Simulation summary

La5YAu4Ga2 (I4mm) / PET-OMat-S (machine-learned potential) / volume 26 Å³/atom
trigonal GeI2 (P3m1, No. 156) / GW (G₀W₀@PBEsol) / theoretical band gap 2.7 eV [observed: GeI2 (P-3m1): band gap = 2.59 eV (optical measurement)]
monoclinic Sn3TaS5Te3 (Pm, No. 6) / HSE06 hybrid DFT (remark: doubtful: it includes the strain energy of another functional's geometry) / formation energy -0.4 eV/atom
tetragonal Pd3NbMg2 (P4/mmm, No. 123) / HSE06 hybrid DFT (remark: without LO-TO splitting) / highest zone-center phonon 294 cm-1